Simulation summary

crystal  symmetry  case  theory  remark  result  measured
rhombohedral KTl$_{2}$BiCl$_{6}$  R$\bar{3}$  -  r2SCAN+rVV10  -  lowest optical phonon frequency 36 cm-1; highest vibrational frequency 263 cm-1  -
Sb3O3(BO3)  P63/m  -  r2SCAN  -  high-frequency dielectric constant ε$_{∞}$ 3.15; lowest optical phonon frequency at Γ 16 cm-1; wavenumber of the highest vibrational mode at the Brillouin zone center with TO–LO splitting 1340 cm-1; mean infrared-active phonon frequency 180 cm-1  -
MgZnO2  P-6m2  -  r2SCAN  -  CBM effective mass 0.28 mₑ  -
cubic PaNpO$_{6}$  Fm$\bar{3}$m  -  PBEsol  -  highest Γ-point phonon frequency without LO–TO splitting 837 cm-1  -
monoclinic LiSb$_{3}$O$_{8}$  P2$_{1}$/c  -  DD-r2SCANH with spin-orbit coupling  -  theoretical E$_{g}$ 4.2 eV  -
tetragonal BiPaO$_{4}$  I4$_{1}$/amd  -  PBEsol, of the electrons alone, at long wavelengths  -  refraction index 2.654; n$_{max}$ − n$_{min}$ 0.054  -
orthorhombic KPb$_{2}$  Imma  -  PBEsol  -  volume per atom 35 Å3/atom  KPb2 (P63/mmc): volume 34.44 Å³/atom (diffraction)
orthorhombic TaSF$_{3}$  Immm  -  r2SCAN+rVV10  without LO-TO splitting  top zone-centre optical mode 653 cm-1  -
trigonal SrB$_{12}$H$_{12}$ (strontium dodecahydro-closo-dodecaborate)  P31c  -  r2SCAN  -  volume per atom 10 Å3/atom  -
hexagonal La$_{3}$AgGeS$_{7}$  P6$_{3}$  -  r2SCAN  -  ε$_{s}$ 16  -
D022 niobium trialuminide  I4/mmm  -  PBEsol, fully quasi-harmonic  -  direction-averaged CLTE (PBEsol, full QHA, T = 300 K) 9.3 ppm/°C  -
tetragonal HfSbTe  P4/nmm  -  r2SCAN  -  volume per atom 25 Å3/atom  -
orthorhombic CaPtIn$_{2}$  Cmcm  -  r2SCAN  -  ΔH$_{f}$ -0.8 eV/atom  -
rhombohedral GeSb$_{2}$Se$_{4}$  R$\bar{3}$m  -  r2SCAN with spin-orbit coupling  -  E$_{inv}$ (r2SCAN, negative for inverted bands) 0.29 eV  -
Hf2TlS  P-6m2  -  PBEsol  -  ω$_{log}$ 13.0 meV; product λ⟨ω²⟩ of EPC constant and mean square phonon frequency 120 meV²  -
2H-tungsten sulfoselenide  -  -  r2SCAN+D4, averaged at 300 K  -  average hole effective mass 0.75 mₑ  -
monoclinic BPO$_{4}$ (boron phosphate)  P2/c  -  r2SCAN  -  magnetic moment per atom 0.0 μ_B/atom  -
tetragonal CaRe$_{2}$O$_{8}$ (calcium perrhenate)  I$\bar{4}$  -  HSE06  -  theoretical E$_{g}$^dir 5.03 eV  -
rhombohedral PdH (palladium hydride)  R3m  -  PBEsol with the coupling to phonons  -  Sommerfeld constant γ 3.06 mJ/(mol K²)  -
TiSiPo  P4/nmm  -  anisotropic Eliashberg theory in PBEsol  -  superconducting transition temperature from anisotropic Eliashberg theory 0.0 K  -
orthorhombic NdMnO$_{3}$ (neodymium manganite)  Pnma  -  r2SCAN  -  volume per atom 12 Å3/atom  volume 11.90 Å³/atom (diffraction)
Na3VPt4  I-43m  wavelength: 633, thickness: 10  PBE, for the best-conducting or the mean polarisation  -  ħω_p of the lowest plasmon (most conductive polarisation or polarisation average) 8.53 eV  -
rhombohedral Cs$_{2}$KNa$_{3}$As$_{2}$  R$\bar{3}$m  temperature: 300  PET-OMAD, anharmonic (SCPH) (on a structure that the potential relaxed and DFT didn't)  -  minimum static SCPH frequency in the supercell at room temperature with a machine-learning interatomic potential -18 cm-1; static-limit frequency of the lowest-lying mode that doubles the unit cell, from SCPH at room temperature with a machine-learned force field -18 cm-1; static frequency of the lowest Γ-point optical phonon, if polar, at room temperature from SCPH with a machine-learned potential 27 cm-1; SCPH anharmonicity score at room temperature computed with a machine-learned interatomic potential 0.51  -
tetragonal MgC$_{2}$ (magnesium acetylide)  P4$_{2}$/mnm  -  r2SCAN  -  crystallographic density D$_{x}$ 2.10 g cm⁻³; decomposition energy ΔE$_{d}$ (compound minus competing phases) 310 meV per atom; cohesion energy 5.34 eV/atom  density 2.07 g/cm³ (tetragonal)